Calculated properties

K2GeCl6 in I4/m, No. 87; evGW@r2SCAN; calculated smallest direct gap: 5.689 eV
BaI2 in P-62m; GGA-PBEsol; calculated smallest direct gap: 2.811 eV
orthorhombic zinc germanium nitride, +2% uniaxial strain along [100]; HSE; calculated smallest direct gap: 3.203 eV [observed: unstrained ZnGeN2 (orthorhombic, Pna21): band gap = 3.3 eV (direct)]
Ti2Rh2AsP in P-4m2, No. 115; DD-RSH-CAM; calculated smallest direct gap: 1.509 eV
MgZnSe2 (magnesium zinc selenide) in R3m, No. 160, -3.6% biaxial strain in the (0001) plane; MGGAC; calculated smallest direct gap: 3.159 eV
In2Al2SbAs3 in P-4m2; SCAN0; calculated smallest direct gap: 1.897 eV
Y3GaAl2N6 (yttrium gallium aluminum nitride) in P3m1, No. 156; r²SCAN; calculated smallest direct gap: 2.587 eV
Cu3Sc3SiSe8 in P-4; evGW@r2SCAN; calculated smallest direct gap: 2.729 eV
Ga2SeTe2 in Imm2, No. 44, +3% biaxial strain in the (001) plane; HSE; calculated smallest direct gap: 1.789 eV [observed: unstrained Ga2SeTe2 (defect zincblende with ordered vacancy planes, F-43m): band gap = 1.22 eV (optical transmission and reflectance)]
indium vanadate in F-43m, No. 216; r2SCANh; calculated smallest direct gap: 5.210 eV
Pb4SSe2Te in P4/mmm, No. 123, +1% biaxial strain in the (001) plane, other dimensions held; ωB97X; calculated smallest direct gap: 4.326 eV
Rb2TlInBr4 (rubidium thallium indium bromide) in P2/m, No. 10, on the lattice of K2TlInBr4; GGA-PBEsol; calculated smallest direct gap: 2.461 eV
MgPb3Se3Te in R3m, on the lattice of CdPb3Se3Te; HSE; calculated smallest direct gap: 2.189 eV
SnGeO4 in Cmmm, No. 65; HSE; calculated smallest direct gap: 3.058 eV
Sc2InAlN4 (scandium indium aluminum nitride) in R-3m, No. 166; HSE; calculated smallest direct gap: 3.408 eV
In2SeS in R3m; HSE06+D3(BJ); calculated smallest direct gap: 1.425 eV
Li2AlIrO4 (lithium aluminum iridium oxide) in P2/m, No. 10, +2% biaxial strain in the (100) plane; HSE; calculated smallest direct gap: 3.625 eV
C2BrNO in P-1, at 4.5 GPa; DD-PBE0; calculated smallest direct gap: 5.050 eV
Ga7NAs6 in I-4m2, No. 119; HSE; calculated smallest direct gap: 0.893 eV; hole mass (harmonic mean over directions): 0.140 m_e
AsFCl2 in Cm, at 3 GPa; DD-RSH-CAM; calculated smallest direct gap: 5.420 eV
BaSrSn2S4 in P2/m, on the lattice of BaSrSn2Se4; evGW0@r2SCAN; calculated smallest direct gap: 2.046 eV
ZnPb4Se2Te3 in I-4m2, No. 119; GGA-PBEsol; calculated smallest direct gap: 0.487 eV
YAgO2 in P63/mmc; LDA+U; calculated smallest direct gap: 3.014 eV
enargite-type copper thiophosphate, -1.5% biaxial strain in the (010) plane, other dimensions held; MS0; calculated smallest direct gap: 1.741 eV
Tl4SiGe3P4 in Cm, No. 8, on the lattice of Al4SiGe3P4; HSE; calculated smallest direct gap: 0.754 eV
SiGe in P63mc; GW (G0W0@r2SCAN); calculated smallest direct gap: 1.520 eV
Na2HgSiSSe3 in Cm, No. 8; mBJ; calculated smallest direct gap: 2.100 eV
BaCdS2 (barium cadmium sulfide) in R-3m, No. 166; RS-DDH; calculated smallest direct gap: 4.338 eV
AgAlSe2 in P-4m2, -0.75% biaxial strain in the (001) plane; RS-DDH; calculated smallest direct gap: 1.818 eV [observed: unstrained AgAlSe2 (I-42d): band gap = 2.55 eV]
CdHgZn3Te5 (cadmium mercury zinc telluride) in Imm2, No. 44; vdW-DF3-opt1; calculated smallest direct gap: 0.401 eV
In4AlP4As in Imm2, No. 44, on the lattice of In4AlP4Sb; HSE; calculated smallest direct gap: 1.205 eV
Cd2SSe in I41/amd, No. 141, at 2 GPa; HSE; calculated smallest direct gap: 1.561 eV